Within MACE-MPA-0 (machine-learned potential), BiSb₃S₃Te₃ (Imm2) (remark: doubtful: it relaxed to a cell whose proportions differ from the given one's by over 8%) is found to have a volume of 28.8 Å^3/atom.

As measured, Mg2FeH6 (Fm-3m) has a volume of 7.38 Å³/atom (diffraction). Within DFT-LDA, Mg2FeH6 (Fm-3m) is found to have a volume of 6.8 Å^3/atom.

LaGaTeSe (Pm) was studied in DFT (PBEsol), where its volume equals 26.2 Å^3/atom.

Within r2SCAN+rVV10, HfZrTiPtS₈ (P2/m) is found to have a volume of 20.8 Å^3/atom.

Hf2WS2Se4 (P3m1) (-1.2% uniaxial strain along [1-100]) was studied in rev-vdW-DF2, where its volume equals 22.8 Å^3/atom.

Cu₃CdO₄ (R3̄m) was studied in r2SCAN meta-GGA, where its volume equals 10.2 Å^3/atom.

Within DFT (PBEsol), InMnVF6 (P312) is found to have a volume of 16.3 Å^3/atom.

Within r2SCAN0, Cu₂HgSiS₂Se₂ (Fmm2) is found to have a volume of 20.7 Å^3/atom.